First-principles data

| Compound | Symmetry | Case | Theory | Remark | Atomic volume [A^3/atom] | expt. |
|---|---|---|---|---|---|---|
| CoNiPd2 | #187 | - | HSE06 | - | 14 | - |
| Ga4Al4Sb5As3 | #156 | - | r2SCAN | - | 27 | - |
| SnGe2S4Te2 | #8 | - | r2SCAN+rVV10 | - | 24 | - |
| Lu6Te2S | #12 | - | PBEsol | - | 27 | - |
| Cs2GeCl2At2 | #139 | - | PBEsol | - | 39 | - |
| Zr2Pd2InP | #122 | +0.75% isotropic strain within the (100) plane | r2SCAN | - | 20 | - |
| SbB3N2P2 | #156 | - | r2SCAN | - | 11 | - |
| Sc2CoSiGe | #12 | - | PBEsol | - | 16 | - |
| Cu2ZnTiS4 | #31 | - | r2SCAN | - | 19 | - |
| CH3N3O2Se | #2 | at a pressure of 2 GPa | LDA | - | 10 | - |
| NbW | #38 | uniaxially strained by -1.6% along [001] | r2SCAN | - | 17 | - |
| Ti3Cr2C2N3 | #107 | - | PBEsol | - | 9 | - |
| Rb2PbTe2 | #72 | - | PBEsol | - | 45 | - |
| Zn2Fe3Ge | #166 | - | PET-OMat-S (machine-learned potential) | - | 14 | - |
| Ti4FeC2N3 | R3m | - | PET-OMat-S (machine-learned potential) | - | 9 | - |
| SrNi2P2 | I4/mmm | - | r2SCAN | - | 17 | - |
| AgAlSe2 | Amm2 | - | PET-OMat-S (machine-learned potential) | - | 26 | AgAlSe2 (I-42d): volume 23.83 Å³/atom (diffraction) |
| GeSi4C5 | Cm | - | r2SCAN | - | 11 | - |
| Zr3Fe2Ni | I4/mmm | - | HSE06 | doubtful | 17 | - |
| ordered Rh5Sn0.5Ge2.5 | #6 | - | r2SCAN | - | 14 | - |
| Nb3V5Pt | #44 | - | PBEsol | - | 15 | - |
| 1T-silicon ditelluride | #164 | uniaxially strained by -2.4% along [1-100] | rVV10 | - | 29 | - |
| In4Ga2Se5S | #156 | at a pressure of 6 GPa | r2SCAN+D3(BJ) | - | 24 | - |
| ScIn2Al2N5 | #160 | R3m-ordered, unlike-pair fraction 10% | PET-OMat-S (machine-learned potential) | - | 14 | - |